{"formula": "CoNi₄Si₁₀", "sg": "R3̄m, rhombohedral", "xc": "GFN1-xTB (tight binding)", "V/N [Å3/atom]": 14.6}
{"formula": "ordered In₀.₂₅Ga₀.₇₅Sb", "sg": "R3m, rhombohedral", "xc": "PBE", "E_form [eV/atom]": -0.15}
{"formula": "MnBi₂Te₄", "case": "2D sheet, biaxial in-plane strain ε = +3%", "xc": "PBE", "largest local magnetic moment (spin contribution) [μB]": 4.097}
{"formula": "K3NaW2O6", "sg": "P-3", "xc": "HSE06@PBE", "calculated direct gap E_g,dir [eV]": 3.252}
{"formula": "Mn4GaAlB4", "sg": "C2/m", "case": "+1.5% biaxial strain in the (010) plane", "xc": "PBE", "V/N [Å3/atom]": 9.4}
{"formula": "CaCu5-type YCu5", "sg": "P6/mmm", "case": "-1% biaxial strain in the (0001) plane", "xc": "LDA", "strain energy per atom [meV atom⁻¹]": 1.888, "mean in-plane normal stress in the tension-positive convention [GPa]": -2.086}
{"formula": "NbVCSi", "sg": "P4/mmm, tetragonal", "xc": "MACE-MPA-0 (machine-learned potential)", "bulk modulus B_0 [GPa]": 177}
{"formula": "PtNi₂", "sg": "P3̄m1, trigonal", "xc": "EAM (force field)", "V/N [Å3/atom]": 12.0}
{"formula": "ordered Al₀.₅Ga₀.₅P₀.₇₅As₀.₂₅", "sg": "Pm, monoclinic", "xc": "LDA", "V/N [Å3/atom]": 20.6}
{"formula": "rutile TiO₂", "case": "-1% uniaxial deformation along [001]", "xc": "PBEsol", "calculated E_gap [eV]": 1.85, "lab value": "unstrained TiO2 (rutile, P42/mnm): band gap = 3.0 eV (direct)"}
{"formula": "LiBPbO₄", "sg": "I4̄, tetragonal", "xc": "LDA", "reciprocal of the direction-averaged inverse hole effective mass [m0]": 2.656}
{"formula": "Ba₂YBiO₆", "sg": "P4/mmm, tetragonal", "case": "P4/mmm-ordered, unlike-pair fraction 67%", "xc": "SevenNet-0 (machine-learned potential)", "V/N [Å3/atom]": 16.8, "lab value": "Ba2YBiO6 (Fm-3m): volume = 15.73 Å³/atom (diffraction)"}